Calculated properties

Q: What does DFT-PBE give for a (10-10)-oriented film of MgCd₂Zn₃O₆ (thickness ≈ 10 Å, indexed as {11-20} in the underlying hexagonal cell, Ge substituted for the outermost Cd)?
A: The conduction band minimum below the vacuum level is 4.22 eV.

Task: estimate the DFT-HSE06 result for a 2D sheet of SnO in Pmn2₁ (4 monolayers).
Answer: valence band maximum below the vacuum level 5.51 eV
As measured, SnO (P4/nmm) has an ionisation energy of 4.65 eV (film, p-type, measured in air, photoelectron spectroscopy in air).

Q: What does DFT-PBE give for PdPb₂ in I4/mcm?
A: The DOS near EF (about ±0.4 eV) is 0.492 states/eV per atom.

Task: estimate the DFT-PBEsol result for the Al_Ni defect in FeCoPtNi in Pmmm (25% Al doping).
Answer: lattice constant a 3.608 Å, b lattice parameter 3.566 Å, cell parameter along the c axis 3.758 Å, doped-site bond distance d_avg, averaged over the 12 nearest neighbours 2.607 Å and volumetric strain based on volume per atom 1.500 %

Q: What does DFT-PBEsol give for the Liᵢ⁰ defect in CoF₂ in P4₂/mnm ((001) biaxial strain ε = -1.6%, 24-atom cell, F-rich limit)?
A: The ΔEf is -1.38 eV.

Task: estimate the DFT-PBE result for GeSiN₂O in Cc.
Answer: static k value 6.9

Task: estimate the DFT-r2SCAN result for the Zr_Hf defect (4-fold site) in Hf₃Ge₂ in P4/mbm (8.33% Zr doping).
Answer: DOS near EF (about ±0.4 eV) 0.577 states/eV per atom

Q: What does SevenNet-l3i5 (machine-learned potential) give for a neutral S vacancy (site 1 of 2) in Mg2SnS3 in Immm (30-atom cell, from the pure elements)?
A: The ΔEf is 2.14 eV.

Task: estimate the DFT (LDA) result for a (001)-oriented surface of B27-TiB (4.6 Å thin film).
Answer: electron work function 3.61 eV

Task: estimate the DFT-PBEsol result for a (110)-oriented surface of CsCl-type YRh (7.2 Å thin film).
Answer: surface energy γ 1.46 J m⁻²

Task: estimate the DFT-HSE06 result for a (11-20)-oriented surface of ordered MgS₀.₅Se₀.₂₅Te₀.₂₅ in P3m1 (4.2 Å thin film).
Answer: conduction band minimum below the vacuum level 2.83 eV

Task: estimate the LDA (VWN) result for the (110) surface of AuIn2 in Fm-3m (11.6 Å film) (remark: doubtful).
Answer: DOS near EF (about ±0.2 eV) 0.404 states/eV per atom

Task: estimate the mBJ result for the As_S defect (next to 1 Cd and 3 Mg) in Cd₂MgS₃ in P3m1 (1 out of 12).
Answer: net spin magnetic moment per cell 1 Bohr magnetons and highest spin magnetic moment among all atomic sites 0.388 Bohr magnetons

Task: estimate the PW91 result for the V_Ge⁰ defect (site 11 of 11) in Ge₁₁C in P3m1 (36 atoms/cell).
Answer: DOS near EF (about ±0.4 eV) 0.224 states/eV per atom

Task: estimate the DFT-PBEsol result for a (110)-oriented surface of chalcopyrite AgGaSe₂ (4.3 Å thin film).
Answer: calculated E_gap 2.28 eV
As measured, bulk AgGaSe2 (I-42d) has a band gap of 1.83 eV (direct).

Q: What does DFT-PBEsol give for the Al_Cd defect in CdMnTi₂O₆ in Pc (1 out of 4) (remark: not the ground state; doubtful: the moment doesn't fit the electron count, so bands are partly filled on this k-mesh)?
A: The net spin magnetic moment per cell is 19.6 Bohr magnetons and the highest spin magnetic moment among all atomic sites is 3.920 Bohr magnetons.

Task: estimate the rev-vdW-DF2 result for ordered W₀.₅Mo₀.₅Te₂ in P-6m2 (with -1.6% equibiaxial strain applied parallel to (0001)).
Answer: lattice constant a 3.478 Å and cell parameter along the c axis 14.20 Å

Task: estimate the RPBE result for a (001)-oriented surface of Cu₂NiSn in Cmcm (4.3 Å thin film) (remark: doubtful: it includes the strain energy of another functional's geometry).
Answer: surface energy γ 0.76 J m⁻²

Q: What does PBEsol+D3(BJ) give for a (0001)-oriented surface of CaMg₂Bi₂ in P-3m1 (7.6 Å thin film) (remark: doubtful: it includes the strain energy of another functional's geometry)?
A: The surface energy γ is 0.81 J m⁻².

Task: estimate the r²SCAN+rVV10 result for the Brᵢ⁰ defect in SbSBr in Pnma (24 atoms/cell).
Answer: calculated widest gap in the density of states around EF 1.257 eV and calculated HOMO-LUMO gap 0.000 eV
As measured, undoped SbSBr (Pnma) has a band gap of 2.2 eV.

Q: What does r²SCAN+rVV10 give for a (110)-oriented surface of MnFeNi in I4mm (6.9 Å thin film) (remark: doubtful)?
A: The electron work function is 4.50 eV.

Task: estimate the DFT-PBEsol result for Heusler Ni₂MnSb.
Answer: DOS near EF (about ±0.4 eV) 0.589 states/eV per atom, spin polarization near EF -12.69 % and highest spin magnetic moment among all atomic sites 3.570 Bohr magnetons

Task: estimate the DFT-PBEsol result for a (100)-oriented surface of TiTaS₂ in Imm2 (4.9 Å thin film) (remark: doubtful: it includes the strain energy of another functional's geometry).
Answer: surface energy γ 1.56 J m⁻²

Q: What does DFT-PBEsol give for a (110)-oriented surface of B1 MgO (9.0 Å thin film) (remark: doubtful: it includes the strain energy of another functional's geometry)?
A: The surface energy γ is 2.53 J m⁻².
In the lab, MgO (Fm-3m) shows a mean surface energy of 1 J/m² (298 K).